DFT results

Within r2SCAN, AlTi6Ge (space group #38) is found to have a volume per atom of 16.7 Å³ per atom.
Experiment gives Ni7Ca3B2 (R-3m) a volume of 13.71 Å³/atom (diffraction). Ni7Ca3B2 (space group #166) was studied in r2SCAN, where its volume per atom equals 13.2 Å³ per atom.
Within r2SCAN, Bi2CoY6 (space group #189) is found to have a theoretical bandgap of 0.00 eV.
Co3Lu2Si (space group #194) was studied in r2SCAN, where its ρ equals 10.31 g/cm³, its energy relative to the most stable decomposition products equals 28 meV/atom, its cohesive energy E_c equals 5.01 eV/atom and its total density of states (TDOS) at E_F equals 0.65 per eV per atom.
Within r2SCAN, Cr2FeNaO8 (space group #12) is found to have a total magnetic moment per atom of 0.00 Bohr magnetons per atom.
Within r2SCAN, GaTiZr (space group #129) is found to have a heat of formation of -0.54 eV/atom.
SmKP2S6 (space group #4) was studied in PBE (remark: 4f moments left out), where its total magnetic moment per atom equals 0.00 Bohr magnetons per atom.
SnBa2TeO6 (space group #148) was studied in r²SCANh, where its heat of formation equals -2.13 eV/atom.
Within r2SCAN, Bi2MnMgCa (space group #164) is found to have a total magnetic moment per atom of 0.00 Bohr magnetons per atom.
YIn2N3 (space group Cmc21) was studied in HSE06, where its theoretical bandgap equals 2.22 eV.
Bi2HoO4Br (space group #123) was studied in PBE, where its heat of formation equals -1.98 eV/atom.
TiCuKSe3 (space group #36) was studied in r2SCAN, where its ρ equals 4.53 g/cm³, its energy relative to the most stable decomposition products equals -36 meV/atom and its cohesive energy E_c equals 3.98 eV/atom.
Within r²SCAN+U, CsCoO4B (space group #1) is found to have a total magnetic moment per atom of 0.00 Bohr magnetons per atom.
La2AsTe (space group #166) was studied in r2SCAN, where its bulk modulus B equals 63 GPa.
When GeF4 (I-43m) is measured, the volume is 16.50 Å³/atom (diffraction). Within r²SCAN+rVV10, GeF4 (space group I41/amd) is found to have a volume per atom of 15.2 Å³ per atom.
Within r2SCAN, Sn3Zr2O10 (space group #12) is found to have a ρ of 6.26 g/cm³, an energy relative to the most stable decomposition products of 80 meV/atom and a cohesive energy E_c of 5.84 eV/atom.